Simulation summary

Ta2Sn2S7Se (space group P3m1) by LDA → mean atomic volume 20 Å³/atom
Cs2U2O7 (space group C2/m), +1.5% biaxial strain in the (001) plane by PBEsol → strain-induced change in total energy 5.121 meV/atom, avg. in-plane stress (+ = tension) 2.730 GPa
Hg₃MgS₂Se₂ (space group Fmm2, No. 42) by HSE06 → calculated energy gap 1.0 eV
OSbTe (space group I4/mmm, No. 139) by PBEsol → mean atomic volume 22 Å³/atom
F₆LiRb₂Rh (space group Fm3̄m, No. 225) by rSCAN → formation energy per atom -2.6 eV atom⁻¹
ditantalum silicide (Ta₂Si) (space group I4/mcm, No. 140), +0.8% uniaxial deformation along [100] by r2SCAN → density of electronic states g(E) within roughly 0.2 eV on either side of the Fermi level 0.499 states/eV per atom, strain-induced change in total energy 0.769 meV/atom, uniaxial stress σ (positive in tension) 2.008 GPa
carbon ditelluride (CTe₂) (space group Pbcn, No. 60), under 1 GPa by HSE06+D3 → calculated smallest direct gap 1.175 eV
CaMn₂O₅ (space group Pmmn, No. 59) by PBEsol+U (remark: doubtful: the gap is so narrow that the bands may be crossed or inverted) → calculated smallest direct gap 0.330 eV
CrCu₂Fe₅ (space group I4/mmm, No. 139) by PBEsol (remark: doubtful) → magnetic moment 0.8 μB per atom
Pt₂S₆V (space group P3̄m1, No. 164), under 8 GPa by rev-vdW-DF2 → mean atomic volume 16 Å³/atom
ZrAl3-type Pd3In (space group I4/mmm), -0.5% biaxial strain in the (110) plane by PET-OMAD-S (machine-learned potential) → mean atomic volume 16 Å³/atom
CsTlZn2P2 (space group P-3m1) by LDA → elastic constant C44 20.69 GPa, Voigt-Reuss-Hill Poisson ratio ν_VRH 0.258, vL (polycrystal) 3.763 km s⁻¹, speed of sound (shear waves, polycrystal) 2.150 km s⁻¹, ΘD (elastic) 247.0 K
SnPb2O4 (space group Pmc21) by HSE06 → calculated energy gap 1.3 eV
Ir₂PuSi₂ (space group P4/nmm, No. 129), +2.25% uniaxial deformation along [110] by HSE06 (remark: not the ground state) → calculated energy gap 0.0 eV
MgZn3STe3 (space group Amm2), -1% uniaxial strain along [100] by r2SCAN → mean atomic volume 27 Å³/atom
Ru4Cu3Ag2 (space group Imm2), at 8 GPa by PBEsol → mean atomic volume 13 Å³/atom
rutile nickelous fluoride by PBEsol (remark: not the ground state) → ρ_calc 4.877 g/cm³, mean NN distance 1.990 Å, unit-cell parameter a 4.626 Å, unit cell dimension c 3.077 Å, ⟨d⟩ from the Ni site to its 6 NNs 1.998 Å [lab value: density 4.7 g/cm³ (tetragonal), a = 4.65, c = 3.084 Å (diffraction)]
HfO₈Ti₂Zr (space group Cm, No. 8), (001)-plane biaxial strain: -2.4% by BLYP → calculated smallest direct gap 3.051 eV
Cu₃Rh₂ (space group R3̄m, No. 166) by PBEsol → density of electronic states g(E) within roughly 0.2 eV on either side of the Fermi level 0.850 states/eV per atom, GH 93.79 GPa, modulus of elasticity (Hill average) 245.0 GPa, elastic constant C11 379.6 GPa, elastic constant C12 145.2 GPa, elastic constant C13 125.1 GPa
Co₃Ga₂Ni₃ (space group Pmmm, No. 47), (001)-plane biaxial strain: +2.4% by TASK → magnetic moment 0.7 μB per atom
CdI2-type hafnium(IV) selenide, +1.5% uniaxial deformation along [11̄00] by LDA → mean atomic volume 23 Å³/atom
Cd₃Hg₂Se₄Te (space group Imm2, No. 44), (100)-plane biaxial strain: -1% by MACE-MPA-0 (machine-learned potential) → strain-induced change in total energy 1.221 meV/atom, avg. in-plane stress (+ = tension) -0.614 GPa
BiS₂Sb₅Te₇ (space group Cm, No. 8) by rVV10 → calculated smallest direct gap 0.226 eV
C₁₁H₂₄Cl₆Tl₂Te₂ (space group P1̄, No. 2) by r2SCAN+D3(BJ) → calculated smallest direct gap 2.755 eV
LiTiIrSn (space group F-43m) by PBEsol → formation energy per atom -0.7 eV atom⁻¹
B₂GaIn₄N₇ (space group Imm2, No. 44) by PBEsol (remark: doubtful: the gap is so narrow that the bands may be inverted) → directionally averaged hole effective mass (harmonic mean) 1.078 m0
As₃BIn₄Sb₂ (space group R3m, No. 160) by SCAN+rVV10 (remark: doubtful: it includes the strain energy of another functional's geometry) → formation energy per atom 0.1 eV atom⁻¹
BaIr2Tl5 (space group Immm), at 1.5 GPa by PBEsol → density of electronic states g(E) within roughly 0.2 eV on either side of the Fermi level 0.459 states/eV per atom
Li₈O₁₆SSe₃ (space group P2, No. 3) by DSH → strong-absorption onset (α = 10 μm⁻¹) 9.361 eV, reflectivity R(λ = 589 nm) 4.329 %, n(589 nm) 1.526, optical constant k at λ = 589 nm 0.000, n(193 nm) 1.614, optical constant k at λ = 193 nm 0.000
AgC₄CuN₆ (space group Amm2, No. 38) by HSE06 → calculated energy gap 3.7 eV
C₃₄H₄₄ (space group P1̄, No. 2), under 1.5 GPa by HSE06+D3 (remark: doubtful) → directionally averaged hole effective mass (harmonic mean) 5.706 m0
Cu₂O₄Zn (space group Fd3̄m, No. 227) by LAK (remark: doubtful: it includes the strain energy of another functional's geometry) → E − E(I41/a) -130.9 meV/atom